1. Hf2TiN3 (Immm), -1.6% biaxial strain in the (001) plane: PET-OMat-S (machine-learned potential) cell volume per atom 11 Å^3/atom
2. CoAl3 (P4/mmm), +0.8% biaxial strain in the (001) plane: DFT-PBEsol cell volume per atom 14 Å^3/atom
3. hexagonal copper(II) selenide, at 10 GPa: DFT-PBEsol cell volume per atom 18 Å^3/atom [measured: CuSe (P63/mmc) at ambient pressure: volume = 19.31 Å³/atom (diffraction)]
4. NbWTi₂O₈ (Immm, No. 71), +4.5% uniaxial strain along [100]: vdW-DF-cx cell volume per atom 11 Å^3/atom
5. Al2PAs (Cm): PET-OMat-S (machine-learned potential) cell volume per atom 22 Å^3/atom
6. Lu₃ZrN₄ (Pm3̄m, No. 221): PET-OMAD-S (machine-learned potential) cell volume per atom 12 Å^3/atom
7. Al₂B₃As₅ (R3m, No. 160): DFT-PBEsol cell volume per atom 17 Å^3/atom
8. Fe₃CoPdNi (Cm, No. 8): DFT-PBEsol cell volume per atom 12 Å^3/atom
9. Mg₂GeO₂S₂ (Cm, No. 8), +2.4% biaxial strain in the (001) plane: MACE-MPA-0 (machine-learned potential) cell volume per atom 16 Å^3/atom
10. HSe (P4₁2₁2, No. 92): DFT (LDA) cell volume per atom 16 Å^3/atom
11. Cd3SeTe2 (P3m1), at 3 GPa: PBE+D3 cell volume per atom 31 Å^3/atom
12. Co2PtNi (Cmmm): EAM (force field) cell volume per atom 12 Å^3/atom